DFT results

## Sc2AlN3 (001) surface (Immm, No. 71), 9.2 Å film
MACE-MPA-0 (machine-learned potential) results
surface energy σ: 2.4 J/m2

## carbon (C) (R-3m, No. 166), two-dimensional crystal, 1 layer
rev-vdW-DF2 results
vacuum work function: 4.4 eV
measured: C (graphene): work function = 4.5 eV (monolayer, undoped)

## Sr2NCl (R-3m), In substituting for Sr, 1 in 14
DFT (PBEsol) results
net spin magnetic moment per cell: 0.946 μ_B
maximum local spin moment: 0.128 μ_B

## ordered Ge1.5Si1.5N4 (Cc, No. 9), neutral Si on the Ge site (SiGe) (site 1 of 3), 28-atom cell, from the pure elements
DFT (PBE) results
energy of formation: -2.4 eV

## Fe2Co (001) surface (Fmmm, No. 69), 18.1 Å film
DFT (PBE) results
magnetic moment: 2.3 μB/atom

## ordered Mg0.25Cd0.75O (Pm, No. 6)
WC results
E_f: -1.5 eV/atom

## HfSnO4 (I41md), (110) surface, 9.6 Å film
DFT (r2SCAN) results
mean distance to the closest neighbouring atom: 2.008 angstrom
distance between the top and bottom atomic planes of the slab: 9.220 angstrom
shortest nearest-neighbor distance: 1.962 angstrom

## SnPt2S3Se3 (Cm, No. 8), two-dimensional crystal, 2 layers
DFT-LDA results
remark: doubtful
CBM depth below vacuum: 5.0 eV

## CrB-type nickel monoboride (001) surface, 10.4 Å film
DFT (PBEsol) results
vacuum work function: 5.3 eV

## MoTe2, Bi substituting for Te in a sheet, 1 in 24
MACE-MPA-0 (machine-learned potential) results
substitutional energy: 1.2 eV

## ordered InP0.5Sb0.5 (P3m1, No. 156), neutral missing In atom (VIn) (next to 3 P and 1 Sb), 36-atom cell
DFT (PBE) results
average outward displacement of the defect's nearest neighbors: -0.204 angstrom
maximum host-atom displacement: 0.529 angstrom

## Ge3Si (P3m1), (11-20) surface, 12.0 Å film, hydrogen-capped
optB86b-vdW results
remark: doubtful: it includes the strain energy of another functional's geometry
γ (relative to bulk and molecular H2): 0.482 J/m2

## TiNbN2 (001) surface (I4_1/amd, No. 141), 4.3 Å film
optB88-vdW results
calculated band gap E_g: 0.0 eV

## ordered Ta0.5Nb0.5N (P3m1, No. 156), Mo-on-Ta substitution (MoTa) (site 3 of 3), 11.1% Mo
DFT (r2SCAN) results
lattice parameter a: 2.956 angstrom
c-axis lattice parameter: 16.84 angstrom
average distance from the dopant site to its 6 nearest neighbors: 2.198 angstrom
change in cell volume per atom: -0.278 %

## PbSiGe2 (P-4m2)
DFT (PBEsol) results
near-Fermi-level density of states (DOS, window half-width ≈ 0.4 eV): 0.119 states/eV per atom

## aluminum thiophosphate (AlPS4) (I-4, No. 82), (100) face, 5.5 Å film
DFT (PBEsol) results
valence band maximum below the vacuum level: 6.1 eV

## Ta3WO8 (C2/m, No. 12)
DFT (PBEsol) results
average distance d_avg from Ta to the 6 nearest atoms: 2.045 angstrom

## zirconium oxysulfide (ZrOS) (P3m1, No. 156)
rev-vdW-DF2 results
lattice parameter a: 3.464 angstrom
c-axis lattice parameter: 4.936 angstrom
density: 4.508 g/cm³
mean distance to the closest neighbouring atom: 2.274 angstrom
average interlayer distance d: 4.936 angstrom
measured: ZrOS (phase not stated): density = 4.87 g/cm³

## ordered In0.5Al0.5As (P1, No. 1), neutral missing As atom (VAs) (site 1 of 6), 24-atom cell
DFT (r2SCAN) results
remark: doubtful: the moment doesn't fit the electron count, so bands are partly filled on this k-mesh
net spin magnetic moment per cell: 0.887 μ_B
maximum local spin moment: 0.078 μ_B

## Hf3P2 (Pnma, No. 62)
DFT (PBEsol) results
lattice parameter a: 10.09 angstrom
lattice constant b: 3.554 angstrom
c-axis lattice parameter: 9.759 angstrom
density: 11.35 g/cm³
mean distance to the closest neighbouring atom: 2.597 angstrom
shortest nearest-neighbor distance: 2.576 angstrom
measured: a = 10.128, b = 3.571, c = 9.868 Å (293 K, diffraction, on the paper's own axes), density = 11.1 g/cm³ (X-ray)

## rock-salt tantalum carbide
CHGNet 0.3.0 (machine-learned potential) results
volume: 11 Å3/atom
measured: volume = 11.04 Å³/atom (diffraction)

## AuSn4 (Ccce, No. 68)
DFT-LDA results
lattice parameter a: 6.486 angstrom
lattice constant b: 11.64 angstrom
c-axis lattice parameter: 6.381 angstrom
density: 9.259 g/cm³
mean distance to the closest neighbouring atom: 2.831 angstrom
shortest nearest-neighbor distance: 2.831 angstrom
measured: a = 6.516 Å (298 K, Bond X-ray diffractometry, on the paper's own axes); AuSn4 (η, PtSn4 type, Aea2): density = 9.2 g/cm³

## AlBN2 (R3m, No. 160), Zn-on-Al substitution (ZnAl), 1 in 7
DFT (r2SCAN) results
lattice parameter a: 2.844 angstrom
c-axis lattice parameter: 14.14 angstrom
average distance from the dopant site to its 4 nearest neighbors: 1.916 angstrom
change in cell volume per atom: 0.626 %

## MgAg (P4/mmm, No. 123), Au-on-Ag substitution (AuAg), under +1.5% of biaxial strain in the (001) plane, 1 in 16
optB88-vdW results
near-Fermi-level density of states (DOS, window half-width ≈ 0.4 eV): 0.302 states/eV per atom

## In3Sb3SeTe5S3 (Cm)
PBE+D3 results
E_f: -0.3 eV/atom

## rock-salt yttrium monosulfide (Fm-3m, No. 225)
DFT (PBEsol) results
near-Fermi-level density of states (DOS, window half-width ≈ 0.2 eV): 0.435 states/eV per atom
average electron speed at the Fermi level: 9.042 10⁵ m/s

## HfZrTi6N8 (Amm2, No. 38)
GFN1-xTB (tight binding) results
volume: 9 Å3/atom

## aluminum fluoride (AlF3) (Pm-3m, No. 221), neutral missing F atom (VF), 32-atom cell
DFT (PBE) results
net spin magnetic moment per cell: 1 μ_B
maximum local spin moment: 0.076 μ_B

## ordered Sn0.5Si0.5O2 (100) surface (Pmn2_1, No. 31), 5.9 Å film
DFT (PBE) results
remark: doubtful: it includes the strain energy of another functional's geometry
surface energy σ: 0.8 J/m2

## NbSeTe (P6_3mc, No. 186), two-dimensional crystal, 3 layers
PBE+D3(BJ) results
energy of cleavage: 0.6 J/m2

## ScCuTe2 (11-20) surface (P3m1, No. 156), 8.5 Å film
DFT (PBE) results
valence band maximum below the vacuum level: 4.9 eV

## NaSnSb (P6_3mc, No. 186), Te-on-Sb substitution (TeSb), 1 in 8
DFT (PBEsol) results
remark: doubtful
substitutional energy: -0.2 eV